Simulation summary

With r2SCAN, we obtain for B5AlN4Sb2 (R3) a calculated band gap Eg of 0.00 eV. Calculations on Ge6STe5 (C2/m) with PBEsol yield a calculated band gap Eg of 0.22 eV. Calculations on In2Ga3As5 (Imm2) with HSE06 yield a calculated band gap Eg of 0.75 eV. In experiments on Ga0.6In0.4As (alloy, F-43m), the band gap is 0.9 eV (polycrystal, direct, n-type, extrapolated to 0 K, optical absorption). With PBEsol+DMFT, we obtain for Zr2Mo2CrC5 (R3m) (-2% [0001] uniaxial strain) a calculated band gap Eg of 0.00 eV. With PBEsol, we obtain for Hg5STe4 (Imm2) (under biaxial strain of +2% in the (010) plane) a calculated band gap Eg of 0.00 eV. With DD-RSH-CAM, we obtain for C7H7NO2S4 (P21/c) (1 GPa) a calculated band gap Eg of 3.21 eV. Calculations on pentaerythritol (C5H12O4) (6 GPa) with PBEsol+D3(BJ) yield a calculated band gap Eg of 5.17 eV. With HSE06, we obtain for SiO2 (Fd-3m) a calculated band gap Eg of 7.19 eV. Experiment gives SiO2 (phase not stated) a band gap of 9.0 eV (300 K). Calculations on monoclinic gallium(III) sulfide (Cc) (under +2.25% shear between [001] and [010]) with LDA yield a calculated band gap Eg of 1.73 eV. Experimentally, unstrained Ga2S3 (Cc) has a band gap of 3.4 eV. Calculations on MgZnMo2O8 (P2) with AM05 yield a calculated band gap Eg of 2.32 eV. Calculations on Cu4CdHgSn2Te8 (Amm2) with r2SCAN yield a calculated band gap Eg of 0.00 eV. With MS-B86bl, we obtain for W3Cr3C2N4 (P3m1) a calculated band gap Eg of 0.00 eV. Calculations on Zr5Ru4Co (P4/mmm) (6 GPa) with PBEsol yield a calculated band gap Eg of 0.00 eV. Calculations on lithium thiogallate (LiGaS2) (I-42d) with r2SCAN yield a calculated band gap Eg of 3.64 eV. In experiments on LiGaS2 (Pna21), the band gap is 3.93 eV (300 K, optical absorption). Calculations on UCuP2 (I4/mmm) (under biaxial strain of +3% in the (001) plane) with HSE06 yield a calculated band gap Eg of 0.00 eV. Calculations on an isolated sheet of Al2Si2P3Br3 with N12-SX yield a calculated band gap Eg of 3.43 eV. Calculations on TiNiPt2AlGa (Pmm2) (Pmm2 ordering, 100% unlike pairs) with HSE06 yield a calculated band gap Eg of 0.00 eV. Calculations on NiCo2Cu2Al (Imm2) (lattice parameters set to IrCo2Cu2Al values) with PBEsol yield a calculated band gap Eg of 0.00 eV. Calculations on HgInTeI (P3m1) (under biaxial strain of -0.8% in the (0001) plane) with HSE06+D3 yield a calculated band gap Eg of 1.56 eV. With HSE06, we obtain for LaYTi2O6 (P4/mmm) (on the lattice of LaYSc2O6) a calculated band gap Eg of 0.00 eV. With PBEsol, we obtain for PbTaNO2 (P4/mmm) a calculated band gap Eg of 0.34 eV. With evGW@r²SCAN, we obtain for Pb2AlTaO6 (P4/mmm) (lattice parameters set to Pb2FeTaO6 values) a calculated band gap Eg of 3.38 eV. Calculations on copper molybdate (CuMoO4) (Cmcm) (+0.8% [100] uniaxial strain) with HSE03 yield a calculated band gap Eg of 3.17 eV. With r2SCAN, we obtain for LaSiBi2 (P4/mmm) a calculated band gap Eg of 0.00 eV. Calculations on VW3S2Se6 (P-6m2) with HSE06+D3(BJ) (remark: doubtful) yield a calculated band gap Eg of 0.81 eV. With r2SCAN, we obtain for NbCrN (P4/nmm) (-0.5% [110] uniaxial strain) a calculated band gap Eg of 0.00 eV. Calculations on phosphorus (P) (Fmmm) (3 GPa) with rev-vdW-DF2 yield a calculated band gap Eg of 0.00 eV. Experiment gives P (A17, Cmce) at ambient pressure a band gap of 0.3 eV. Calculations on AgAl3As2Se2 (P-4m2) with Hartree-Fock yield a calculated band gap Eg of 7.95 eV. Calculations on AgAuCu3In (P3m1) with r2SCAN yield a calculated band gap Eg of 0.00 eV. Calculations on TaFePd4 (Cmmm) with r2SCAN yield a calculated band gap Eg of 0.00 eV. Calculations on Ni3S (C2/m) (at 5 GPa) with r2SCAN yield a calculated band gap Eg of 0.00 eV. Calculations on Sc2SbO2 (I4/mmm) with PBEsol yield a calculated band gap Eg of 0.00 eV.